Na2MnSiO4 (Pc), neutral Mn interstitial, 32-atom cell / HSE (remark: doubtful: the moment doesn't fit the electron count, so bands are partly filled on this k-mesh) / theoretical maximum gap around the Fermi energy 1.476 eV / theoretical energy gap between occupied and unoccupied states 0.000 eV / M_tot per cell 23.25 μB / maximum spin magnetic moment on a single atom 4.521 μB
monoclinic CoTa5 (No. 12), (100) surface plane, d_slab = 19.2 Å / N12 / workfunction 3.77 eV
A15 SnMo3 (No. 223), Mn replacing Sn, sublattice concentration 1/8 / HSE / electronic DOS in a window of about ±0.4 eV centered on the Fermi energy 0.448 states/eV per atom / near-EF spin polarization -0.73 % / M_tot per cell 3.402 μB / maximum spin magnetic moment on a single atom 4.003 μB
tetragonal SnV2Ti (No. 131), Nb replacing Ti, 25% Nb doping / WC (remark: doubtful: the cells may differ in a second way, such as a distortion that only some of them made, so their differences needn't come from the stated change) / electronic DOS in a window of about ±0.4 eV centered on the Fermi energy 1.394 states/eV per atom
cubic Co2Np (No. 227) / LDA / electronic DOS in a window of about ±0.4 eV centered on the Fermi energy 2.115 states/eV per atom / near-EF spin polarization 40.90 % / maximum spin magnetic moment on a single atom 2.077 μB; vs experiment: ordered moment 0.5 μB (powder, for Np, 5 K, polarized neutron diffraction at 60 kOe)
Rb2NbF6 (P-3m1), O substituting for F, 1 in 18 / r²SCAN (remark: doubtful: the cells may differ in a second way, such as a distortion that only some of them made, so their differences needn't come from the stated change) / unit-cell edge length a 6.246 Å / c-axis length 4.520 Å / lattice volume change on a per-atom basis 1.500 %
Pb3SnSe4 (P4/mmm), (110) surface, 9.1 Å film / LDA (remark: doubtful: it includes the strain energy of another functional's geometry) / surface formation energy 0.38 J/m²
In3AlAs2Sb2 (Amm2) / r²SCAN / unit-cell edge length a 4.391 Å / unit cell dimension b 8.838 Å / c-axis length 12.46 Å
rhombohedral Ga2InBAs4 (No. 160) / SevenNet-l3i5 (machine-learned potential) / Hill-averaged shear modulus GH 21.34 GPa / E_Hill 57.18 GPa / elastic stiffness coefficient c11 80.74 GPa / elastic stiffness coefficient c12 48.11 GPa / elastic stiffness coefficient c13 38.83 GPa / elastic stiffness coefficient c33 128.5 GPa
YScAlN3 (P3m1) / r2SCAN+D3(BJ) / theoretical maximum gap around the Fermi energy 0.445 eV / theoretical energy gap between occupied and unoccupied states 0.445 eV
monoclinic SnPtSc2 (No. 11) / HSE (remark: doubtful: the average over energy may be far from the value at the Fermi level itself, and can even change the other way) / electronic DOS in a window of about ±0.4 eV centered on the Fermi energy 0.206 states/eV per atom
trigonal germanium monosulfide (No. 156), two-dimensional crystal, 3L / EV93 (remark: doubtful) / IP 5.91 eV; vs experiment: GeS (orthorhombic (GeS-type, Pnma)): ionisation energy 5.7 eV (photoemission)
monoclinic BiSnAu2In (No. 12), (001) surface plane, d_slab = 8.1 Å / HSE / theoretical band gap 0.00 eV
C40 TiSi2 (P6222) / LDA / electronic DOS in a window of about ±0.4 eV centered on the Fermi energy 0.430 states/eV per atom
monoclinic Bi4CuNi2 (No. 11), Au replacing Cu, sublattice concentration 1/4 / HISS / electronic DOS in a window of about ±0.4 eV centered on the Fermi energy 0.261 states/eV per atom
tetragonal InPdCa2 (No. 123), neutral H interstitial defect, 32-site supercell, all Δμ = 0 relative to the elemental phases / r²SCAN / ΔEf -0.42 eV